1. PdCa4 (space group I4/mmm, No. 139): r2SCAN bulk modulus 22 GPa
2. W2MgO6 (space group P2_1/c, No. 14): PBEsol bulk modulus 187 GPa
3. Ag2Mo3O9 (space group P-3m1): r2SCAN bulk modulus 230 GPa
4. Hf2Cu3LiO6 (space group C2/m, No. 12): r²SCAN+U bulk modulus 105 GPa
5. BeCN2 (space group I-42d, No. 122): r²SCAN+rVV10 bulk modulus 115 GPa
6. V2P2O7 (space group P2_1/c, No. 14): r²SCAN+U bulk modulus 120 GPa
7. silicon dioxide (space group P2_1, No. 4): r2SCAN bulk modulus 59 GPa; vs experiment: SiO2 (amorphous): bulk modulus = 38 GPa (293 K)
8. Ac2Ge2O7 (space group P2_1/c, No. 14): r2SCAN bulk modulus 77 GPa
9. Ta3CuO8 (space group P2_1/c, No. 14): r2SCAN bulk modulus 131 GPa
10. Heusler SnPd2Sc (space group Fm-3m, No. 225): PBEsol bulk modulus 143 GPa
11. lithium nickel phosphate (space group Imma, No. 74): r²SCAN+U bulk modulus 162 GPa; vs experiment: LiNiPO4 (Pnma): bulk modulus = 94 GPa (powder, synchrotron XRD in a diamond anvil cell to 39.7 GPa)
12. AcHO (space group P4/nmm, No. 129): r2SCAN bulk modulus 60 GPa
13. Mg4HfSnC2N8 (space group P2/m, No. 10): PBEsol bulk modulus 147 GPa
14. Nb2Ti3CN4 (space group P-3m1, No. 164): r2SCAN bulk modulus 306 GPa
15. Cd2Cs2Te3 (space group C2/c, No. 15): r²SCAN+rVV10 bulk modulus 22 GPa
16. BeZn3Te4 (space group P-43m, No. 215): r2SCAN bulk modulus 52 GPa
17. Y3Sc2Al3O12 (space group Ia-3d): r2SCAN bulk modulus 171 GPa
18. AlSrO3 (space group Pm-3m, No. 221): r2SCAN bulk modulus 167 GPa
19. Re2W5Ti (space group R-3m, No. 166): r2SCAN bulk modulus 310 GPa
20. molybdenum dioxide (space group P6_3/mmc, No. 194): r²SCAN+D4 bulk modulus 106 GPa
21. BaCr2VO6 (space group C2/m): r²SCAN+U bulk modulus 108 GPa
22. AuSr2Si3 (space group Fddd, No. 70): r2SCAN bulk modulus 70 GPa
23. Zn2Ac (space group P6_3/mmc, No. 194): r2SCAN bulk modulus 52 GPa
24. Zn2GeSiAs4 (space group I-4, No. 82): r2SCAN bulk modulus 73 GPa
25. vanadyl arsenate (space group Cc, No. 9): r²SCAN+U bulk modulus 53 GPa
26. Tl2Ti2O7 (space group C2/m): r2SCAN bulk modulus 119 GPa
27. Nb4TiN10 (space group P4/mmm, No. 123): r2SCAN bulk modulus 163 GPa
28. Ba2NiO4 (space group I4/mmm): r2SCAN bulk modulus 97 GPa
29. terbium metaborate (space group Pca2_1, No. 29): r2SCAN bulk modulus 154 GPa
30. TiHf5Ba6O18 (space group Cmmm, No. 65): r2SCAN bulk modulus 172 GPa
31. K3O2I (space group P4/mmm, No. 123): r²SCAN+rVV10 bulk modulus 26 GPa
32. Cs2Fr2Se (space group R-3m, No. 166): r2SCAN bulk modulus 4 GPa